Compound, Symmetry, Case, Functional, Remark, Result, measured
Ti2HfSr3O9, "P-3m1, #164", "ε_biax = +3% in the (0001) plane, all other strains zero", mBJ, -, calculated smallest direct gap 3.238 eV, -
Ge2Si, "C2/m, #12", pressurized to 2 GPa, Tersoff (force field), -, lowest optical phonon at the zone centre (negative if imaginary) 142.4 cm⁻¹, -
KSnO3, P4mm, -, DFT (LDA), -, density of states within about 0.2 eV of the Fermi level 0.988 states/eV per atom, -
NiTa, "P4/nmm, #129", pressurized to 7.5 GPa, DFT-PBEsol, -, lattice constant a 3.095 Å; lattice constant c 5.699 Å; density 14.58 g/cm³; mean distance to the nearest neighbour 2.540 Å; mean distance from the Ta site to its 14 nearest neighbours 2.830 Å, -
AlPtRhFe, "Pmmm, #47", pressurized to 3 GPa, DFT-PBEsol, -, lattice constant a 3.369 Å; lattice constant b 3.977 Å; lattice constant c 3.978 Å; density 11.86 g/cm³; mean distance to the nearest neighbour 2.606 Å; shortest distance from Rh to its first shell of neighbours 2.606 Å, -
NbRuSi, F-43m, -, DFT-PBEsol, -, "density of states within about 0.2 eV of the Fermi level 1.183 states/eV per atom; mean Fermi velocity 3.217 10⁵ m/s; Drude plasma energy (mean over directions) 4.875 eV; resistivity times mean free path, ρλ (mean over directions) 7.574 10⁻¹⁶ Ω m²; shear modulus (Hill average) 55.18 GPa; Young's modulus (Hill average) 151.5 GPa", -
YGa2AlO6, Cm, -, DFT-PBEsol, doubtful, hole mass (harmonic mean over directions) 5.334 m_e, -
HfZrCd2O6, "P4/mmm, #123", -, DFT (LDA), -, calculated band gap 0.00 eV, -
CoAl, C2/m, +1% biaxial strain in the (010) plane, DFT-PBE, -, "density of states within about 0.2 eV of the Fermi level 0.698 states/eV per atom; spin polarisation near the Fermi level -26.09 %; largest spin moment on one atom 0.557 μB; energy relative to the unstrained cell 2.130 meV/atom; mean in-plane stress, positive in tension 2.858 GPa", -
α-germanium, -, -, DFT-PBEsol, -, volume 22.9 Å³/atom, "volume = 22.63 Å³/atom (298 K, diffraction)"
Ru9Nb2Ta, "Cmmm, #65", (100) plane strained biaxially by +0.8%, DFT-r2SCAN, -, lattice constant a 5.448 Å; lattice constant b 16.57 Å; lattice constant c 3.908 Å; density 12.01 g/cm³; mean distance to the nearest neighbour 2.722 Å; shortest distance from Nb to its first shell of neighbours 2.724 Å, -
body-centered tetragonal zinc oxide, -, -, PBEsol+D3, -, bulk modulus 141 GPa, "ZnO (zincite, P63mc): bulk modulus = 138.9 GPa (polycrystal, 298 K, isothermal, 99% dense, ultrasonic interferometry)"